Relaxed structures from a DFT study of interstitial Si in Bi2Te3 (R-3m)

They can include metastable forms and reference structures, such as a clean host or a free molecule. Learned potentials proposed many of the starting structures, and made any amorphous part.

A periodic cell (Bi38SiTe57, charge -2), relaxed in r2SCAN+rVV10:
96
Lattice="-4.3949 10.1496 -10.4599 -15.3822 3.8061 0 -4.3949 12.687 10.4599" pbc="T T T"
Te -19.722 13.972 -10.313
Bi -13.157 12.627 -8.413
Bi -17.539 12.653 -8.363
Bi -8.763 12.662 -8.367
Te -13.118 15.211 -6.763
Te -15.309 11.376 -6.656
Te -10.968 11.394 -6.664
Te -17.534 15.234 -6.671
Te -8.788 15.258 -6.713
Te -4.353 7.572 -6.65
Te -6.568 11.427 -6.649
Te -6.561 6.271 -3.766
Te -17.545 10.1 -3.766
Te -13.182 10.121 -3.761
Te -8.775 10.136 -3.768
Te -4.369 10.141 -3.783
Te -15.347 13.976 -3.806
Te -10.965 13.982 -3.777
Te -6.585 13.997 -3.77
Te -17.575 17.793 -3.814
Te -13.107 17.826 -3.774
Te -10.975 6.274 -3.747
Te -8.792 17.856 -3.723
Bi -4.364 4.993 -2.069
Bi -10.976 8.852 -2.066
Bi -6.557 8.856 -2.063
Bi -17.537 12.695 -2.075
Bi -13.177 12.705 -2.07
Bi -8.763 12.699 -2.057
Bi -19.725 16.519 -2.074
Bi -15.315 16.536 -2.082
Bi -10.979 16.508 -2.06
Bi -17.51 20.278 -2.053
Bi -13.167 5.047 -1.994
Bi -8.757 4.996 -2.048
Bi -15.364 8.855 -2.026
Bi -6.583 16.522 -2.05
Bi -13.171 20.275 -1.89
Bi -8.725 20.281 -1.851
Te -6.554 3.63 -0.106
Te -8.774 7.563 -0.064
Te -4.338 7.568 -0.09
Te -10.975 11.396 -0.061
Te -6.568 11.398 -0.065
Te -17.551 15.226 -0.075
Te -13.259 15.276 -0.11
Te -10.953 3.772 0.034
Te -13.165 7.607 0.018
Te -15.353 11.424 -0.028
Te -8.764 15.241 -0.044
Te -19.744 19.021 -0.026
Te -17.537 22.777 0.027
Te -2.17 3.923 0.144
Te -15.446 18.973 0.09
Te -10.962 18.972 0.131
Te -13.194 22.812 0.127
Te -21.826 22.755 0.165
Bi -6.545 6.189 1.849
Bi -8.777 10.101 1.927
Bi -11.037 14.003 1.91
Bi -10.961 6.316 2.035
Bi -17.555 10.15 2.049
Bi -4.335 10.109 1.959
Bi -13.162 10.155 2.027
Bi -15.39 13.959 2.038
Bi -6.575 13.953 1.995
Bi -15.36 6.369 2.093
Bi -17.589 17.739 2.08
Bi -13.204 17.736 2.076
Bi -8.756 17.724 2.096
Bi -19.733 21.515 2.079
Bi -15.393 21.499 2.102
Bi -10.973 21.539 2.09
Te -6.547 8.623 3.51
Te -8.93 12.74 3.575
Te -10.941 8.88 3.716
Te -13.154 12.703 3.707
Te -19.814 16.428 3.725
Te -15.346 8.949 3.792
Te -17.57 12.765 3.773
Te -15.401 16.445 3.792
Te -10.981 16.431 3.76
Te -6.544 16.41 3.792
Te -13.166 20.247 3.809
Te -17.543 20.196 3.858
Te -6.837 11.156 5.345
Te -10.89 11.336 6.686
Te -15.351 11.429 6.707
Te -13.171 15.14 6.699
Te -8.719 15.089 6.698
Te -17.604 15.201 6.785
Te -19.775 18.949 6.764
Si -6.538 11.43 7.716
Bi -10.956 13.868 8.394
Bi -15.368 13.917 8.453
Bi -6.572 13.995 8.57

A periodic cell (Bi20SiTe30, charge +2), relaxed in r2SCAN+rVV10 with forces of up to 0.11 eV/Å left:
51
Lattice="-10.9873 3.8061 0 -2.1975 6.3435 -10.4599 -2.1975 -8.8809 -10.4599" pbc="T T T"
Bi -8.77 0.003 -18.803
Bi -13.137 -0.044 -18.746
Te -13.186 2.415 -17.054
Te -8.81 2.507 -17.059
Te -10.976 -1.312 -17.029
Te -6.584 -1.303 -17.048
Te -13.201 4.647 -14.399
Te -4.41 -2.58 -14.207
Te -13.127 -2.496 -14.218
Te -8.686 -2.433 -14.185
Te -10.939 1.258 -14.221
Te -6.582 1.322 -14.226
Te -8.83 5.134 -14.209
Bi -10.876 -3.681 -12.475
Bi -4.426 -0.075 -12.532
Bi -13.168 -0.002 -12.457
Bi -11.023 3.738 -12.505
Bi -6.655 3.855 -12.485
Bi -6.582 -3.803 -12.416
Bi -8.759 0.058 -12.449
Si -13.153 7.628 -11.513
Te -4.26 2.629 -10.55
Te -11.113 6.379 -10.523
Te -13.094 9.996 -10.549
Te -8.78 -5.076 -10.362
Te -4.354 -5.091 -10.368
Te -6.61 -1.261 -10.373
Te -2.232 -1.267 -10.418
Te -10.992 -1.248 -10.378
Te -8.829 2.585 -10.408
Te -6.565 6.346 -10.394
Bi -8.792 -2.592 -8.363
Bi -4.449 -2.541 -8.396
Bi -6.661 1.244 -8.361
Bi -11.022 1.276 -8.433
Bi -2.169 -6.306 -8.252
Bi -2.238 1.228 -8.307
Bi -8.718 5.071 -8.31
Bi -4.347 5.109 -8.339
Te -8.821 0.001 -6.654
Te -4.505 -0.02 -6.663
Te -6.538 3.836 -6.676
Te -2.238 -3.84 -6.599
Te -11.015 3.787 -6.63
Te -2.219 3.753 -6.587
Te -2.541 -1 -3.875
Bi -10.926 1.306 -3.809
Te -8.347 2.841 -3.823
Te -4.341 2.596 -3.707
Bi -6.515 1.282 -1.974
Bi -2.17 1.337 -1.996

A periodic cell (Bi38SiTe57, charge +2), relaxed in r2SCAN+rVV10:
96
Lattice="-4.3949 10.1496 -10.4599 -15.3822 3.8061 0 -4.3949 12.687 10.4599" pbc="T T T"
Bi -17.589 12.644 -8.481
Bi -8.772 12.691 -8.431
Bi -13.185 12.737 -8.34
Te -17.594 15.127 -6.761
Te -4.394 7.594 -6.731
Te -15.399 11.405 -6.694
Te -10.973 11.413 -6.684
Te -6.596 11.406 -6.705
Te -13.201 15.206 -6.697
Te -8.799 15.217 -6.698
Te -17.596 17.279 -3.918
Bi -17.568 20.297 -3.857
Te -10.977 6.341 -3.765
Te -6.588 6.331 -3.766
Te -17.577 10.141 -3.762
Te -13.181 10.134 -3.764
Te -8.803 10.13 -3.777
Te -4.433 10.069 -3.769
Te -15.363 13.877 -3.765
Te -11.01 13.941 -3.778
Te -6.603 13.933 -3.807
Te -13.192 17.756 -3.791
Te -8.854 17.757 -3.778
Bi -8.775 5.067 -2.051
Bi -15.377 8.884 -2.054
Bi -10.98 8.868 -2.051
Bi -8.799 12.686 -2.08
Bi -19.825 16.392 -2.087
Bi -15.372 16.409 -2.091
Bi -11.024 16.48 -2.057
Bi -6.681 16.493 -2.096
Bi -13.092 20.333 -2.089
Bi -13.17 5.106 -2.038
Bi -4.381 5.099 -2.028
Bi -6.631 8.854 -2.048
Bi -17.579 12.667 -2.036
Bi -13.164 12.652 -2.036
Bi -8.768 20.287 -2.023
Si -17.562 20.295 -1.109
Te -19.616 19.106 -0.168
Te -15.506 19.108 -0.163
Te -17.563 22.666 -0.152
Te -10.971 3.798 0.003
Te -6.605 3.806 0.014
Te -2.198 3.804 0.004
Te -13.19 7.616 0.013
Te -8.808 7.6 0.02
Te -4.414 7.614 0.011
Te -15.396 11.409 0.004
Te -10.981 11.409 0.002
Te -6.641 11.423 -0.03
Te -17.59 15.227 -0.013
Te -13.201 15.217 0.013
Te -8.807 15.21 -0.028
Te -10.998 19.013 -0.003
Te -21.953 22.778 -0.023
Te -13.179 22.833 -0.014
Te -8.792 22.827 -0.006
Bi -15.388 6.319 2.039
Bi -11.03 6.321 2.007
Bi -6.584 6.347 2.037
Bi -13.197 10.143 2.015
Bi -8.789 10.121 2.009
Bi -17.61 10.156 2.038
Bi -4.438 10.153 1.981
Bi -15.429 13.932 2.007
Bi -11.007 13.936 1.972
Bi -6.618 13.95 2.019
Bi -8.784 17.775 1.982
Bi -10.975 21.568 2.026
Bi -17.577 17.716 2.107
Bi -13.144 17.717 2.119
Bi -19.795 21.569 2.11
Bi -15.339 21.58 2.113
Te -15.393 8.878 3.748
Te -10.993 8.865 3.739
Te -6.604 8.884 3.747
Te -17.666 12.725 3.703
Te -13.194 12.696 3.731
Te -8.721 12.738 3.687
Te -19.792 16.499 3.74
Te -10.989 16.489 3.739
Te -6.605 16.494 3.745
Te -15.392 16.469 3.775
Te -17.568 20.291 3.78
Te -13.174 20.296 3.777
Te -15.783 11.649 6.535
Te -10.563 11.671 6.527
Te -6.509 11.426 6.692
Te -13.172 15.231 6.684
Te -17.602 15.272 6.703
Te -8.74 15.286 6.693
Te -19.761 19.038 6.696
Bi -15.415 14.014 8.377
Bi -10.902 14.026 8.395
Bi -6.557 13.972 8.427

A periodic cell (Bi20SiTe30, charge +1, atomic moments summing to 0.7 μB), relaxed in r2SCAN+rVV10:
51
Lattice="-10.9873 3.8061 0 -2.1975 6.3435 -10.4599 -2.1975 -8.8809 -10.4599" pbc="T T T"
Bi -13.16 -0.042 -18.836
Bi -8.765 -0.025 -18.786
Te -10.987 -1.337 -17.083
Te -6.566 -1.31 -17.08
Te -13.19 2.468 -17.114
Te -8.822 2.478 -17.095
Te -8.722 -2.498 -14.275
Te -4.344 -2.476 -14.271
Te -10.981 1.297 -14.277
Te -6.559 1.345 -14.286
Te -13.169 5.122 -14.315
Te -13.119 -2.514 -14.24
Te -8.802 5.015 -14.241
Bi -8.765 0.026 -12.573
Bi -4.396 0.046 -12.551
Bi -13.145 7.614 -12.584
Bi -6.514 -3.748 -12.52
Bi -13.174 0.016 -12.504
Bi -11.068 3.799 -12.516
Bi -6.534 3.843 -12.485
Bi -10.924 -3.698 -12.447
Te -13.126 -5.071 -10.46
Te -10.963 -1.274 -10.478
Te -6.59 -1.288 -10.492
Te -8.809 2.559 -10.494
Te -4.339 2.572 -10.487
Te -8.743 -5.07 -10.425
Te -4.38 -5.081 -10.435
Te -2.224 -1.28 -10.448
Te -11.011 6.314 -10.447
Te -6.541 6.326 -10.434
Bi -6.61 1.225 -8.661
Bi -2.172 -6.368 -8.415
Bi -8.819 -2.617 -8.419
Bi -4.422 -2.629 -8.422
Bi -11.035 1.308 -8.414
Bi -2.187 1.29 -8.355
Bi -8.774 5.062 -8.417
Bi -4.318 5.083 -8.379
Te -2.212 -3.837 -6.668
Te -4.473 -0.068 -6.691
Te -8.703 -0.018 -6.721
Te -10.994 3.762 -6.65
Te -6.567 3.762 -6.736
Te -2.184 3.763 -6.611
Si -6.658 1.12 -5.137
Te -2.159 -1.208 -3.815
Te -8.696 2.613 -3.777
Te -4.422 2.55 -3.715
Bi -2.12 1.276 -2.036
Bi -6.526 1.358 -1.795

A periodic cell (Bi20SiTe30), relaxed in r2SCAN+rVV10:
51
Lattice="-10.9873 3.8061 0 -2.1975 6.3435 -10.4599 -2.1975 -8.8809 -10.4599" pbc="T T T"
Te -15.308 1.237 -20.839
Bi -13.151 -0.058 -18.763
Bi -8.76 -0.023 -18.755
Te -13.166 2.408 -17.074
Te -10.962 -1.349 -17.012
Te -6.568 -1.325 -17.014
Te -8.797 2.511 -17.033
Te -13.167 4.568 -14.444
Te -6.565 1.341 -14.254
Te -4.403 -2.582 -14.184
Te -13.132 -2.512 -14.185
Te -8.705 -2.464 -14.172
Te -10.943 1.268 -14.196
Te -8.841 5.144 -14.203
Bi -8.741 0.047 -12.454
Bi -4.41 -0.035 -12.526
Bi -11.01 3.76 -12.475
Bi -6.638 3.858 -12.503
Bi -6.578 -3.795 -12.385
Bi -10.909 -3.714 -12.42
Bi -13.171 -0.012 -12.432
Si -13.095 7.71 -11.66
Te -4.256 2.65 -10.579
Te -11.048 6.358 -10.466
Te -8.767 -5.102 -10.353
Te -4.357 -5.089 -10.35
Te -10.969 -1.256 -10.382
Te -6.584 -1.257 -10.392
Te -2.229 -1.267 -10.413
Te -8.805 2.566 -10.427
Te -6.567 6.365 -10.384
Bi -2.167 -6.437 -8.362
Bi -8.764 -2.574 -8.364
Bi -11.036 1.26 -8.381
Bi -6.631 1.312 -8.4
Bi -2.232 1.275 -8.364
Bi -8.805 5.095 -8.391
Bi -4.403 -2.531 -8.329
Bi -4.381 5.093 -8.341
Te -8.792 -0.036 -6.668
Te -4.495 0.016 -6.695
Te -6.569 3.807 -6.666
Te -2.19 -3.799 -6.559
Te -11.025 3.8 -6.649
Te -2.223 3.75 -6.59
Bi -11.049 1.226 -3.998
Te -2.585 -0.929 -3.888
Te -8.445 2.81 -3.817
Te -4.34 2.598 -3.678
Bi -6.56 1.309 -1.976
Bi -2.181 1.32 -1.931

A periodic cell (Bi38SiTe57), relaxed in r2SCAN+rVV10:
96
Lattice="-4.3949 10.1496 -10.4599 -15.3822 3.8061 0 -4.3949 12.687 10.4599" pbc="T T T"
Te -4.403 10.144 -10.451
Bi -17.595 12.643 -8.474
Bi -13.186 12.634 -8.437
Bi -8.79 12.681 -8.418
Te -17.57 15.13 -6.783
Te -4.391 7.588 -6.74
Te -15.392 11.38 -6.744
Te -10.97 11.406 -6.702
Te -6.589 11.398 -6.719
Te -13.181 15.223 -6.72
Te -8.788 15.22 -6.719
Bi -17.61 20.291 -4.008
Te -17.597 17.252 -3.938
Te -8.81 10.147 -3.75
Te -4.437 10.102 -3.754
Te -11.03 13.967 -3.768
Te -6.613 13.971 -3.776
Te -13.222 17.792 -3.757
Te -10.988 6.342 -3.718
Te -6.593 6.331 -3.731
Te -17.585 10.147 -3.726
Te -13.186 10.146 -3.733
Te -15.359 13.911 -3.726
Te -8.846 17.777 -3.742
Bi -8.803 12.709 -2.081
Bi -19.811 16.437 -2.085
Bi -15.378 16.44 -2.057
Bi -11.029 16.507 -2.063
Bi -6.658 16.516 -2.063
Bi -13.167 5.112 -1.999
Bi -8.77 5.076 -2.024
Bi -4.38 5.096 -2.007
Bi -15.367 8.885 -2.027
Bi -10.976 8.885 -2.025
Bi -6.615 8.866 -2.044
Bi -17.59 12.679 -2.031
Bi -13.16 12.67 -2.029
Bi -13.153 20.33 -2.048
Bi -8.779 20.31 -2.011
Si -17.558 20.327 -1.189
Te -6.643 11.422 -0.053
Te -19.664 19.073 -0.12
Te -15.45 19.063 -0.064
Te -10.968 3.814 0.025
Te -6.597 3.818 0.029
Te -2.193 3.803 0.014
Te -13.188 7.629 0.019
Te -8.799 7.608 0.013
Te -4.413 7.622 -0.003
Te -15.395 11.418 -0.011
Te -10.971 11.413 -0.013
Te -17.603 15.238 -0.026
Te -13.199 15.219 -0.004
Te -8.821 15.235 -0.046
Te -11.009 19.026 -0.002
Te -21.965 22.792 -0.017
Te -17.555 22.778 -0.019
Te -13.184 22.839 0.016
Bi -6.6 13.97 1.95
Bi -15.397 6.318 2.043
Bi -10.984 6.337 2.032
Bi -17.625 10.153 2.012
Bi -13.202 10.157 1.994
Bi -8.787 10.153 2.018
Bi -4.454 10.165 1.979
Bi -15.429 13.961 1.989
Bi -10.992 13.964 2.003
Bi -8.822 17.75 2.017
Bi -13.235 17.757 2.01
Bi -11 21.544 2.034
Bi -6.624 6.336 2.07
Bi -17.611 17.741 2.057
Bi -19.813 21.543 2.059
Bi -15.375 21.56 2.089
Te -15.373 8.898 3.713
Te -10.996 8.899 3.714
Te -6.597 8.905 3.729
Te -17.653 12.718 3.659
Te -13.185 12.701 3.693
Te -8.732 12.723 3.693
Te -19.817 16.481 3.707
Te -15.401 16.468 3.725
Te -10.995 16.478 3.699
Te -6.624 16.467 3.716
Te -17.583 20.279 3.742
Te -13.168 20.271 3.747
Te -10.596 11.685 6.539
Te -15.811 11.7 6.556
Te -6.55 11.435 6.742
Te -13.186 15.236 6.736
Te -8.766 15.276 6.75
Te -19.765 19.035 6.748
Te -17.587 15.286 6.768
Bi -10.941 14.007 8.44
Bi -15.398 14.011 8.451
Bi -6.572 13.971 8.451

A periodic cell (Bi20SiTe30, charge +3, atomic moments summing to 0.6 μB), relaxed in r2SCAN+rVV10:
51
Lattice="-10.9873 3.8061 0 -2.1975 6.3435 -10.4599 -2.1975 -8.8809 -10.4599" pbc="T T T"
Bi -8.769 0.004 -18.808
Bi -13.115 -0.059 -18.724
Te -8.801 2.51 -17.065
Te -10.964 -1.317 -17.018
Te -6.589 -1.295 -17.04
Te -13.176 2.452 -17.015
Te -13.201 4.638 -14.516
Te -4.411 -2.579 -14.211
Te -13.134 -2.485 -14.218
Te -8.697 -2.456 -14.186
Te -10.939 1.242 -14.238
Te -6.595 1.308 -14.236
Te -8.832 5.146 -14.222
Bi -4.437 -0.075 -12.551
Bi -10.895 -3.678 -12.475
Bi -11.025 3.712 -12.545
Bi -6.656 3.857 -12.517
Bi -6.586 -3.806 -12.413
Bi -13.17 -0.002 -12.449
Bi -8.764 0.046 -12.44
Si -13.167 7.619 -11.403
Te -4.284 2.617 -10.524
Te -11.112 6.384 -10.485
Te -13.106 10.012 -10.519
Te -8.79 -5.072 -10.367
Te -4.35 -5.108 -10.378
Te -2.226 -1.257 -10.423
Te -10.994 -1.249 -10.383
Te -6.6 -1.248 -10.394
Te -8.816 2.597 -10.438
Te -6.577 6.35 -10.423
Bi -8.783 -2.578 -8.353
Bi -4.44 -2.548 -8.401
Bi -11.018 1.289 -8.442
Bi -6.66 1.234 -8.342
Bi -2.234 1.22 -8.292
Bi -8.702 5.064 -8.293
Bi -4.331 5.125 -8.326
Bi -2.174 -6.288 -8.245
Te -8.823 0.005 -6.656
Te -6.528 3.822 -6.668
Te -2.233 -3.826 -6.61
Te -4.495 -0.037 -6.643
Te -10.999 3.789 -6.63
Te -2.212 3.759 -6.579
Te -2.498 -1.004 -3.958
Te -8.384 2.843 -3.888
Bi -10.927 1.297 -3.666
Te -4.354 2.597 -3.718
Bi -6.524 1.298 -1.975
Bi -2.179 1.335 -2.007

A periodic cell (Bi20SiTe30, charge +4), relaxed in HSE06:
51
Lattice="-10.9873 3.8061 0 -2.1975 6.3435 -10.4599 -2.1975 -8.8809 -10.4599" pbc="T T T"
Te -15.372 1.265 -20.891
Bi -13.12 -0.033 -18.841
Bi -8.76 0.022 -18.819
Te -10.949 -1.287 -17.1
Te -6.591 -1.325 -17.117
Te -13.222 2.458 -17.15
Te -8.78 -2.511 -14.308
Te -4.378 -2.47 -14.26
Te -13.122 -2.448 -14.256
Te -10.98 1.313 -14.31
Te -13.175 5.1 -14.293
Te -6.631 1.282 -14.237
Te -8.787 5.112 -14.232
Bi -8.865 -0.04 -12.611
Bi -11.065 3.808 -12.627
Bi -10.943 -3.822 -12.549
Bi -6.607 -3.749 -12.549
Bi -4.429 -0.009 -12.504
Bi -13.178 0.092 -12.547
Bi -6.81 3.687 -12.491
Bi -12.978 7.446 -12.467
Te -8.773 -5.087 -10.47
Te -4.399 -5.026 -10.454
Te -6.612 -1.258 -10.455
Te -2.212 -1.264 -10.49
Te -4.384 2.565 -10.455
Te -10.934 6.311 -10.465
Te -11.01 -1.293 -10.449
Te -8.88 2.517 -10.383
Te -6.545 6.347 -10.418
Bi -2.197 -6.642 -8.556
Bi -6.788 1.358 -8.6
Bi -2.197 1.368 -8.567
Bi -4.528 -2.516 -8.532
Bi -11.05 1.101 -8.518
Bi -8.531 5.248 -8.486
Bi -8.824 -2.583 -8.389
Bi -4.355 5.03 -8.337
Te -8.831 -0.033 -6.75
Te -6.617 -3.814 -6.679
Te -4.315 -0.065 -6.661
Te -11.098 3.709 -6.703
Te -2.171 3.743 -6.681
Te -6.608 3.767 -6.713
Te -2.294 -3.694 -6.547
Si -2.204 -1.264 -5.911
Te -8.735 2.551 -3.766
Te -4.336 2.635 -3.8
Te -2.203 -1.259 -3.4
Bi -6.505 1.333 -2.057
Bi -2.123 1.577 -2.032

A periodic cell (Bi20SiTe30, charge +3, net moment 1 μB), relaxed in HSE06 with forces of up to 0.13 eV/Å left:
51
Lattice="-10.9873 3.8061 0 -2.1975 6.3435 -10.4599 -2.1975 -8.8809 -10.4599" pbc="T T T"
Te -15.373 1.283 -20.89
Bi -13.136 -0.024 -18.853
Bi -8.768 0.016 -18.823
Te -10.967 -1.304 -17.112
Te -6.597 -1.325 -17.115
Te -13.215 2.469 -17.141
Te -8.783 -2.504 -14.294
Te -4.379 -2.47 -14.271
Te -10.986 1.309 -14.312
Te -6.627 1.295 -14.251
Te -13.171 5.124 -14.277
Te -8.793 5.112 -14.251
Te -13.139 -2.457 -14.249
Bi -6.606 -3.75 -12.551
Bi -8.853 -0.025 -12.584
Bi -13.178 0.082 -12.556
Bi -11.043 3.801 -12.617
Bi -10.951 -3.816 -12.543
Bi -4.423 0.004 -12.519
Bi -6.787 3.703 -12.491
Bi -12.982 7.482 -12.431
Te -8.773 -5.085 -10.476
Te -4.404 -5.03 -10.451
Te -11.017 -1.297 -10.476
Te -2.22 -1.263 -10.498
Te -6.624 -1.245 -10.474
Te -4.391 2.562 -10.462
Te -8.857 2.515 -10.42
Te -10.923 6.309 -10.45
Te -6.567 6.359 -10.407
Bi -2.201 1.344 -8.553
Bi -2.199 -6.571 -8.481
Bi -4.508 -2.521 -8.523
Bi -11.03 1.115 -8.526
Bi -6.733 1.336 -8.536
Bi -8.563 5.193 -8.457
Bi -8.821 -2.576 -8.405
Bi -4.357 5.04 -8.36
Te -6.624 -3.807 -6.682
Te -2.286 -3.774 -6.658
Te -8.836 -0.036 -6.745
Te -4.372 -0.042 -6.704
Te -11.075 3.705 -6.718
Te -2.179 3.745 -6.693
Te -6.592 3.769 -6.69
Si -2.222 -1.3 -5.914
Te -8.73 2.546 -3.772
Te -4.332 2.616 -3.786
Te -2.169 -1.233 -3.387
Bi -6.515 1.321 -2.066
Bi -2.121 1.554 -1.979

A periodic cell (Bi20SiTe30, charge +2), relaxed in HSE06:
51
Lattice="-10.9873 3.8061 0 -2.1975 6.3435 -10.4599 -2.1975 -8.8809 -10.4599" pbc="T T T"
Bi -8.767 0.003 -18.804
Bi -13.135 -0.035 -18.742
Te -10.978 -1.311 -17.054
Te -6.58 -1.304 -17.074
Te -13.187 2.424 -17.078
Te -8.809 2.505 -17.084
Te -13.206 4.638 -14.385
Te -4.398 -2.575 -14.187
Te -13.126 -2.485 -14.197
Te -8.689 -2.436 -14.153
Te -10.954 1.264 -14.206
Te -6.588 1.318 -14.196
Te -8.822 5.137 -14.184
Bi -10.88 -3.679 -12.477
Bi -4.425 -0.078 -12.532
Bi -13.168 -0.001 -12.45
Bi -8.772 0.061 -12.451
Bi -11.024 3.735 -12.509
Bi -6.655 3.86 -12.492
Bi -6.576 -3.796 -12.418
Si -13.156 7.625 -11.514
Te -4.251 2.634 -10.557
Te -13.094 9.983 -10.552
Te -11.131 6.389 -10.531
Te -8.779 -5.074 -10.36
Te -4.359 -5.088 -10.367
Te -6.611 -1.265 -10.367
Te -2.228 -1.269 -10.418
Te -10.989 -1.242 -10.374
Te -8.825 2.579 -10.405
Te -6.569 6.346 -10.396
Bi -8.79 -2.597 -8.363
Bi -4.442 -2.548 -8.393
Bi -6.656 1.231 -8.354
Bi -11.02 1.277 -8.44
Bi -2.169 -6.299 -8.251
Bi -2.235 1.223 -8.301
Bi -8.719 5.068 -8.305
Bi -4.346 5.109 -8.34
Te -8.821 0.008 -6.681
Te -4.496 -0.023 -6.685
Te -6.545 3.84 -6.706
Te -2.217 -3.849 -6.616
Te -11.019 3.776 -6.647
Te -2.218 3.754 -6.61
Te -2.54 -0.997 -3.865
Bi -10.932 1.301 -3.797
Te -8.35 2.843 -3.807
Te -4.343 2.594 -3.671
Bi -6.518 1.289 -1.976
Bi -2.169 1.336 -1.998

A periodic cell (Bi20SiTe30, charge +1, net moment 1 μB), relaxed in HSE06 with forces of up to 0.10 eV/Å left:
51
Lattice="-10.9873 3.8061 0 -2.1975 6.3435 -10.4599 -2.1975 -8.8809 -10.4599" pbc="T T T"
Te -4.402 -2.555 -20.84
Bi -8.833 -0.032 -18.872
Bi -13.204 -0.031 -18.822
Te -13.284 2.508 -17.163
Te -10.987 -1.324 -17.07
Te -6.62 -1.312 -17.144
Te -8.83 2.487 -17.124
Te -8.802 -3.025 -14.414
Bi -8.782 -0.017 -14.372
Te -11.354 1.54 -14.327
Te -6.191 1.54 -14.269
Te -13.173 -2.497 -14.216
Te -4.435 -2.495 -14.184
Te -8.735 5.091 -14.177
Te -13.132 5.109 -14.118
Bi -11.014 -3.889 -12.535
Bi -6.627 -3.886 -12.503
Bi -13.25 0.032 -12.497
Bi -6.494 3.896 -12.458
Bi -4.342 0.013 -12.438
Bi -10.969 3.838 -12.425
Bi -13.168 7.602 -12.403
Si -8.744 0.024 -11.583
Te -10.855 -1.198 -10.561
Te -6.707 -1.258 -10.505
Te -8.707 2.41 -10.469
Te -8.822 -5.1 -10.418
Te -4.427 -5.065 -10.417
Te -13.165 2.528 -10.395
Te -4.379 2.5 -10.361
Te -10.951 6.305 -10.363
Te -6.584 6.341 -10.381
Bi -2.251 -6.369 -8.382
Bi -4.375 -2.551 -8.352
Bi -4.377 5.005 -8.365
Bi -8.831 -2.587 -8.332
Bi -6.547 1.202 -8.291
Bi -2.167 1.234 -8.325
Bi -10.965 1.269 -8.35
Bi -8.754 5.01 -8.323
Te -2.173 -3.809 -6.716
Te -8.819 -0.077 -6.627
Te -4.379 -0.082 -6.59
Te -10.967 3.733 -6.61
Te -6.579 3.663 -6.63
Te -2.208 3.748 -6.615
Te -2.1 -1.203 -3.698
Te -8.795 2.472 -3.716
Te -4.362 2.514 -3.736
Bi -6.577 1.241 -1.982
Bi -2.167 1.301 -1.996

A periodic cell (Bi20SiTe30), relaxed in HSE06 with forces of up to 0.19 eV/Å left:
51
Lattice="-10.9873 3.8061 0 -2.1975 6.3435 -10.4599 -2.1975 -8.8809 -10.4599" pbc="T T T"
Bi -8.832 -0.11 -18.957
Bi -13.167 -0.032 -18.945
Te -11.018 -1.339 -17.206
Te -6.622 -1.34 -17.218
Te -8.816 2.384 -17.237
Te -13.208 2.464 -17.225
Te -13.144 -2.476 -14.322
Te -8.752 -2.501 -14.279
Te -4.367 -2.509 -14.273
Te -10.959 1.279 -14.282
Te -6.576 1.286 -14.273
Te -13.17 5.077 -14.294
Bi -10.986 -3.795 -12.596
Bi -13.182 0.009 -12.565
Bi -8.77 -0.007 -12.565
Bi -4.41 0.003 -12.556
Bi -11.018 3.768 -12.574
Bi -13.19 7.596 -12.622
Bi -6.568 -3.774 -12.511
Bi -6.568 3.825 -12.494
Te -4.393 -5.189 -10.586
Te -11.013 6.35 -10.553
Te -8.786 -5.077 -10.527
Te -10.987 -1.307 -10.508
Te -6.587 -1.243 -10.457
Te -13.181 2.531 -10.489
Te -8.815 2.514 -10.492
Te -4.386 2.513 -10.514
Te -6.591 6.309 -10.535
Bi -2.189 -6.469 -8.529
Bi -4.448 -2.732 -8.516
Bi -8.8 -2.572 -8.462
Bi -6.619 1.257 -8.47
Bi -8.814 5.025 -8.473
Bi -4.397 5.047 -8.476
Bi -11.019 1.209 -8.436
Bi -2.163 1.28 -8.423
Te -2.206 -4.012 -6.76
Te -6.644 3.782 -6.765
Te -2.174 3.804 -6.751
Te -8.812 -0.067 -6.727
Te -11.012 3.722 -6.713
Te -4.427 0.622 -6.419
Si -4.346 -1.958 -5.844
Te -2.289 -1.257 -3.886
Te -8.769 2.559 -3.852
Te -6.535 -1.215 -3.834
Te -4.353 2.684 -3.773
Bi -6.579 1.319 -2.119
Bi -2.146 1.37 -2.083
Te -10.969 3.751 -0.082

A periodic cell (Bi20SiTe30, charge -1, net moment 1 μB), relaxed in HSE06 with forces of up to 0.11 eV/Å left:
51
Lattice="-10.9873 3.8061 0 -2.1975 6.3435 -10.4599 -2.1975 -8.8809 -10.4599" pbc="T T T"
Bi -8.789 -0.073 -18.959
Bi -13.277 -0.048 -18.943
Te -13.301 2.387 -17.263
Te -11.051 -1.266 -17.213
Te -6.633 -1.261 -17.197
Te -13.185 -2.451 -14.286
Te -8.808 -2.462 -14.254
Te -4.439 -2.49 -14.255
Te -11 1.334 -14.275
Te -6.622 1.316 -14.261
Te -13.29 5.045 -14.183
Te -8.674 5.08 -14.121
Bi -11.03 -3.772 -12.591
Bi -8.824 0.055 -12.554
Bi -13.27 7.59 -12.581
Bi -6.649 -3.722 -12.486
Bi -4.464 -0.021 -12.507
Bi -13.214 0.056 -12.547
Bi -6.581 3.785 -12.456
Bi -11.003 3.805 -12.443
Te -8.858 -5.166 -10.601
Te -6.624 6.335 -10.574
Te -13.181 -4.988 -10.547
Te -4.423 -5.042 -10.514
Te -2.273 -1.256 -10.543
Te -11.026 -1.226 -10.48
Te -8.818 2.559 -10.461
Te -4.325 2.61 -10.495
Te -11.015 6.32 -10.528
Te -6.698 -1.251 -10.416
Bi -8.89 -2.738 -8.657
Bi -2.21 -6.32 -8.469
Bi -2.275 1.24 -8.458
Bi -8.839 5.144 -8.49
Bi -4.356 5.143 -8.486
Bi -4.446 -2.541 -8.442
Bi -10.956 1.377 -8.205
Bi -6.655 1.484 -8.183
Te -6.646 -3.989 -6.863
Te -2.256 -3.815 -6.663
Te -4.452 -0.027 -6.664
Te -2.263 3.742 -6.749
Te -11.067 3.934 -6.661
Te -6.543 4.024 -6.703
Si -8.816 1.113 -6.513
Te -8.517 -1.309 -6.143
Te -8.806 2.374 -4.174
Te -2.229 -1.22 -3.824
Te -4.394 2.637 -3.829
Bi -6.575 1.29 -2.139
Bi -2.212 1.311 -2.142
